manganese aluminum germanide, (100)-oriented film, t ≈ 8 Å, outermost Mn atoms replaced with Cr
functional: DFT (PBEsol)
work function: 4.55 eV

ZrMoS<sub>4</sub> in P-6m2, No. 187, neutral sulfur vacancy defect (next to 3 Mo), 24-atom host supercell, chemical potentials taken from the elemental phases
functional: LAK
remark: doubtful: it includes the strain energy of another functional's geometry
E<sub>form</sub>: 3.12 eV

Mg<sub>3</sub>S<sub>2</sub>Se in P-3m1, No. 164
functional: DFT-LDA
lattice parameter a: 3.693 Å
length of lattice vector c: 9.042 Å

LaCu2Sn2 in P4/nmm
functional: r2SCAN meta-GGA
remark: doubtful
DOS within ~0.2 eV of E<sub>F</sub>: 0.328 states/eV per atom

YSc<sub>2</sub>In<sub>2</sub>N<sub>5</sub> in Immm, No. 71
functional: PET-OMAD-S (machine-learned potential)
G<sub>Hill</sub>: 100.9 GPa
E<sub>VRH</sub>: 254.9 GPa

CdHgZn2S4 in Pm
functional: HSE06@PBE
calculated band gap E<sub>g</sub>: 1.86 eV

alpha-PbO2-type tin dioxide in Pbcn, No. 60, (001) slab, 5.3 Å thick film
functional: HSE06@PBE
calculated minimum direct band gap: 2.158 eV
measured: SnO2 (Pbcn): band gap 3.74 eV (film, optical transmission)

IGZO in R3m, No. 160, (11-20) slab, 5.0 Å thick film
functional: TPSS
remark: doubtful: it includes the strain energy of another functional's geometry
surface energy per unit area: 1.12 J m-2

FeNiB2 in Pmn21
functional: DFT (PBE)
lattice parameter a: 3.075 Å
b-axis lattice constant: 5.195 Å
length of lattice vector c: 3.960 Å

WMo<sub>3</sub>S<sub>8</sub> in P-6m2, No. 187
functional: PBE0
calculated max. energy gap near E<sub>F</sub>: 1.985 eV
calculated occupied-unoccupied gap: 1.985 eV

GaAl<sub>5</sub>P<sub>6</sub> in Pm, No. 6, neutral phosphorus vacancy defect (site 6 of 6), 24-atom host supercell, chemical potentials taken from the elemental phases
functional: PBEsol+D3(BJ)
remark: doubtful: it includes the strain energy of another functional's geometry
E<sub>form</sub>: 4.05 eV

AlGaNAs in Pmm2, No. 25
functional: WC
remark: doubtful: it includes the strain energy of another functional's geometry
ΔE<sub>mix</sub> vs. P-4m2 Ga<sub>2</sub>NAs and P-4m2 Al<sub>2</sub>NAs: -5.914 meV atom⁻¹

TaW<sub>2</sub> in Fmmm, No. 69, (001) slab, 20.3 Å thick film
functional: rev-vdW-DF2
work function: 5.01 eV

Pd6GeSi2 in P3, neutral Si vacancy (site 2 of 2), 27-atom cell, from the pure elements
functional: r²SCAN+rVV10
remark: doubtful: it includes the strain energy of another functional's geometry
E<sub>form</sub>: 2.96 eV

Ga<sub>3</sub>Al<sub>2</sub>Sb<sub>5</sub> in Imm2, No. 44, (100) slab, 4.3 Å thick film
functional: DFT (PBE)
calculated band gap E<sub>g</sub>: 1.23 eV
measured: Al0.4Ga0.6Sb (alloy, F-43m): band gap 1.16 eV (300 K, cast ingot, p-type 8.6e17 to 2.8e18 cm-3, optical)

MnFeGe<sub>2</sub> in P2<sub>1</sub>, No. 4, (001) slab, 14.1 Å thick film
functional: DFT (PBE)
avg. NN distance r<sub>NN</sub>: 2.406 Å
distance between the top and bottom atomic planes of the slab: 13.66 Å
minimum interatomic distance: 2.361 Å